Simulation summary

PBEsol gives neutral Ni on the Ti site (NiTi) in Al₂Cu₄NiTi in Pmmm (32-atom simulation cell) a density of states N(E) averaged over approximately EF ± 0.4 eV of 0.541 states/eV per atom.

r²SCAN predicts that Cu₃Ag₄ in C2/m has a density of states N(E) averaged over approximately EF ± 0.2 eV of 0.269 states/eV per atom.

r²SCAN predicts that L12 SnNi₃ has a cell parameter a of 3.692 Å. When it is measured, a = 3.735 Å (diffraction).

PET-OMat-S (machine-learned potential) gives FeSeS in P2₁3 a speed of sound (longitudinal, polycrystalline) of 6.611 km/s, a S-wave velocity of the polycrystalline material of 4.067 km/s and a θD^el of 548.2 K.

PBEsol predicts that InCo₃ in Pm3̄m has a cell parameter a of 3.689 Å, a crystal density of 9.644 g cm⁻³, a mean nearest-neighbor separation of 2.609 Å and a mean separation ⟨d⟩ between cobalt and its 12 closest neighbors of 2.609 Å.

HISS predicts that nickel(III) fluoride(112̄0) in R3̄ (9.6-Å-thick slab) has an electron affinity (EA) of 8.69 eV.

LDA gives PdTl2 in I4/mcm a density of states N(E) averaged over approximately EF ± 0.4 eV of 0.427 states/eV per atom.

rev-vdW-DF2 gives a neutral native Bi interstitial (Biᵢ) in BiSb₅Se₆Te₃ in P1 (supercell size: 30 atoms, reference: pure elements) (remark: doubtful: it includes the strain energy of another functional's geometry) a ΔEf of 1.99 eV.